Calculated properties

BaIr3Al3 [P4/nmm, no. 129], spin polarization neglected | r2SCAN | atomic volume 18.7 Å^3/atom
YSF [P-3m1] | r2SCAN | atomic volume 19.5 Å^3/atom; vs experiment: YSF (P63/mmc): volume = 19.88 Å³/atom (diffraction)
Y3SbO7 [Cmcm] | r2SCAN | atomic volume 13.2 Å^3/atom
ZrGaSn [Cmmm, no. 65] | r2SCAN | atomic volume 20.6 Å^3/atom
TbNi3CuIn [R3m] | r2SCAN | atomic volume 14.5 Å^3/atom
ScWReO8 [P3m1, no. 156] | rev-vdW-DF2 | atomic volume 16.6 Å^3/atom
LaPtGa [Pnma, no. 62] | r2SCAN | atomic volume 21.6 Å^3/atom
double perovskite Sr2CaTeO6 | r2SCAN | atomic volume 13.9 Å^3/atom; vs experiment: volume = 13.91 Å³/atom (diffraction)